Calculated properties

hafnium ditelluride (HfTe2) (space group P-3m1) by PBE+D3(BJ) => mass density 8.442 g cm⁻³, average nearest-neighbor distance 2.869 angstrom, a-axis lattice constant 3.879 angstrom, unit-cell parameter c 6.547 angstrom, average of the 3 shortest interatomic distances from the Te site 2.869 angstrom [experiment: a = 3.95, c = 6.66 Å (hexagonal)]
Ba2TiSnO6 (space group Fm-3m), +2.4% biaxial strain in the (001) plane by GGA-PBEsol => mass density 6.514 g cm⁻³, average nearest-neighbor distance 2.169 angstrom, shortest O nearest-neighbour distance 1.938 angstrom, first-shell O bond distance (max.) 2.124 angstrom, out-of-plane strain ε⊥ for the (001) orientation -1.487 %
Al3Ag (space group Pm-3m) by GGA-PBEsol => mass density 4.776 g cm⁻³, average nearest-neighbor distance 2.852 angstrom, a-axis lattice constant 4.034 angstrom, average of the 12 shortest interatomic distances from the Al site 2.852 angstrom
strontium disulfide (SrS2) (space group I4/mmm) by r²SCAN => mass density 3.143 g cm⁻³, average nearest-neighbor distance 2.443 angstrom, a-axis lattice constant 4.056 angstrom, unit-cell parameter c 9.745 angstrom, avg. 1NN shell distance (S site) 2.134 angstrom
HfNiSi (space group F-43m), +1.5% biaxial strain in the (001) plane by GGA-PBEsol => mass density 9.230 g cm⁻³, average nearest-neighbor distance 2.494 angstrom, shortest Hf nearest-neighbour distance 2.494 angstrom, first-shell Hf bond distance (max.) 2.494 angstrom, out-of-plane strain ε⊥ for the (001) orientation -1.010 %
SbVSe4 (space group P-6m2), spins alternating (10-10) planes by PBE+D3(BJ) => mass density 6.136 g cm⁻³, average nearest-neighbor distance 2.646 angstrom
B3NAs2 (space group P3m1) by GGA-PBE => mass density 4.779 g cm⁻³, average nearest-neighbor distance 1.842 angstrom, a-axis lattice constant 3.172 angstrom, unit-cell parameter c 15.66 angstrom, average of the 4 shortest interatomic distances from the As site 2.016 angstrom
TaVP2 (space group P4/mmm) by GGA-PBEsol (remark: not the ground state) => mass density 8.177 g cm⁻³, average nearest-neighbor distance 2.460 angstrom, a-axis lattice constant 3.479 angstrom, unit-cell parameter c 4.929 angstrom, average of the 6 shortest interatomic distances from the P site 2.462 angstrom
TiTaMo2 (space group P4/mmm) by GGA-PBE => mass density 10.65 g cm⁻³, average nearest-neighbor distance 2.769 angstrom, a-axis lattice constant 3.204 angstrom, unit-cell parameter c 6.389 angstrom, average of the 14 shortest interatomic distances from the Mo site 2.956 angstrom
EuBi2O4Cl (space group P4/mmm) by GGA-PBE => mass density 7.865 g cm⁻³, average nearest-neighbor distance 2.427 angstrom, a-axis lattice constant 3.929 angstrom, unit-cell parameter c 9.154 angstrom, average of the 20 shortest interatomic distances from the Cl site 3.640 angstrom [experiment: a = 3.881, c = 8.933 Å (diffraction)]
AlB2-type ZrB2 (space group P6/mmm) by GGA-PBEsol => mass density 6.191 g cm⁻³, average nearest-neighbor distance 2.058 angstrom, a-axis lattice constant 3.156 angstrom, unit-cell parameter c 3.508 angstrom, average of the 12 shortest interatomic distances from the Zr site 2.529 angstrom [experiment: density 6.1 g/cm³ (pore-free), a = 3.167, c = 3.529 Å]
Ag3GaO3 (space group R32) by r²SCAN => mass density 6.954 g cm⁻³, average nearest-neighbor distance 1.959 angstrom, a-axis lattice constant 10.81 angstrom, unit-cell parameter c 3.123 angstrom, average of the 3 shortest interatomic distances from the Ga site 1.776 angstrom
gold(I) chloride (AuCl) (space group P63mc) by GGA-PBEsol => mass density 8.841 g cm⁻³, a-axis lattice constant 3.504 angstrom, unit-cell parameter c 8.211 angstrom, average of the 4 shortest interatomic distances from the Au site 2.600 angstrom [experiment: AuCl (tetragonal, I41/amd): density 7.81 g/cm³]
HfCd (space group P4/nmm) by GGA-PBE => mass density 11.07 g cm⁻³, average nearest-neighbor distance 3.067 angstrom, a-axis lattice constant 3.070 angstrom, unit-cell parameter c 9.258 angstrom, average of the 12 shortest interatomic distances from the Hf site 3.121 angstrom
rhenium ditelluride (ReTe2) (space group P-3m1) by rev-vdW-DF2 => mass density 9.655 g cm⁻³, average nearest-neighbor distance 2.712 angstrom, a-axis lattice constant 3.770 angstrom, unit-cell parameter c 6.167 angstrom, minimum distance from Re to any other atom 2.712 angstrom [experiment: ReTe2 (orthorhombic, Pbca): density 9.712 g/cm³ (calculated from lattice constants)]
CdSe (space group P-6m2) by PBE+D3(BJ) => mass density 6.792 g cm⁻³, average nearest-neighbor distance 2.866 angstrom, a-axis lattice constant 3.917 angstrom, unit-cell parameter c 3.521 angstrom, minimum distance from Cd to any other atom 2.866 angstrom [experiment: CdSe (hexagonal, P63mc): density 5.684 g/cm³ (single crystal, 298 K)]